Computed values

Task: estimate the LDA result for GaIn2Se2S2 (P3m1, #156).
Answer: cell volume per atom 24.6 Å³ per atom

Q: What does PBE give for Sr3BaF8 (Pm-3m, #221)?
A: The cell volume per atom is 17.7 Å³ per atom.

Task: estimate the LDA result for SnZrS4 (P2/m, #10) (at p = 0.5 GPa).
Answer: cell volume per atom 21.2 Å³ per atom

Task: estimate the PBEsol result for CuIrMn2 (C2/m, #12).
Answer: cell volume per atom 12.4 Å³ per atom

Q: What does PBE give for Li2GeO3 (Cmc2_1, #36)?
A: The cell volume per atom is 11.2 Å³ per atom.
Experimentally, it has a volume of 10.66 Å³/atom (diffraction).

Q: What does PBEsol give for Ta3Ge4Si2 (C2, #5)?
A: The cell volume per atom is 15.3 Å³ per atom.

Task: estimate the PBEsol result for 2H-CuScO2 (under biaxial strain of +1.2% in the (10-10) plane).
Answer: cell volume per atom 12.7 Å³ per atom
When unstrained CuScO2 (P63/mmc) is measured, the volume is 12.79 Å³/atom (250 K, diffraction).

Q: What does LDA give for Al2TlP3 (I-4m2, #119)?
A: The cell volume per atom is 21.9 Å³ per atom.

Q: What does PBE give for InCuLiS3 (Imm2, #44) (at p = 1.5 GPa)?
A: The cell volume per atom is 18.7 Å³ per atom.

Q: What does SevenNet-0 (machine-learned potential) give for Li2AuAsTe4 (P-42m, #111) (under biaxial strain of -0.8% in the (110) plane)?
A: The cell volume per atom is 30.8 Å³ per atom.

Task: estimate the PBEsol result for Ta8CN7 (Pm, #6).
Answer: cell volume per atom 12.8 Å³ per atom

Q: What does SevenNet-0 (machine-learned potential) give for ScBaBO3F2 (P-62c, #190)?
A: The cell volume per atom is 13.6 Å³ per atom.

Q: What does rigid-ion Morse (force field) give for SnZrMg2O6 (Fm-3m, #225)?
A: The cell volume per atom is 13.3 Å³ per atom.

Q: What does MACE-MPA-0 (machine-learned potential) give for CuBS2 (I-42d, #122) (under biaxial strain of -0.5% in the (001) plane)?
A: The cell volume per atom is 14.2 Å³ per atom.

Task: estimate the r²SCAN result for GaSb-I.
Answer: cell volume per atom 28.7 Å³ per atom

Q: What does SevenNet-0 (machine-learned potential) give for Re4KRbAs4 (C2/m, #12) (remark: doubtful: it relaxed to a cell whose proportions differ from the given one's by over 8%)?
A: The cell volume per atom is 23.8 Å³ per atom.

Task: estimate the PET-OMAD-S (machine-learned potential) result for BiSb (R3m, #160).
Answer: cell volume per atom 32.3 Å³ per atom

Q: What does PET-MAD-S 1.6 (machine-learned potential) give for PbSnBa2O6 (P4/mmm, #123)?
A: The cell volume per atom is 15.0 Å³ per atom.

Q: What does PBEsol give for trigonal NbLiO3?
A: The cell volume per atom is 10.5 Å³ per atom.
Experiment gives it a volume of 10.62 Å³/atom (293 K, diffraction).

Task: estimate the GFN1-xTB (tight binding) result for Mo3NbSe8 (P-6m2, #187) (remark: doubtful: it relaxed to a cell whose proportions differ from the given one's by over 8%).
Answer: cell volume per atom 19.4 Å³ per atom

Task: estimate the SevenNet-l3i5 (machine-learned potential) result for Mo2W2TiHf (Imm2, #44) (under biaxial strain of +1% in the (001) plane).
Answer: cell volume per atom 18.0 Å³ per atom

Q: What does MACE-MPA-0 (machine-learned potential) give for TiFeLa2O6 (P4/mmm, #123) (at p = 3 GPa)?
A: The cell volume per atom is 12.2 Å³ per atom.

Task: estimate the r2SCAN+rVV10 result for Ba3HfTi2O9 (P4mm) (-2% uniaxial strain along [001]).
Answer: cell volume per atom 13.1 Å³ per atom

Q: What does r²SCAN give for TiMg (R-3m)?
A: The cell volume per atom is 19.1 Å³ per atom.